Calculated properties

According to CHGNet 0.3.0 (machine-learned potential), PtNiSi2 [Pmc21] has a mean atomic volume of 13.9 Å^3/atom.
At the SevenNet-l3i5 (machine-learned potential) level, pyrolusite (MnO2) shows a mean atomic volume of 9.7 Å^3/atom. Measurements on it find a volume of 9.24 Å³/atom (diffraction).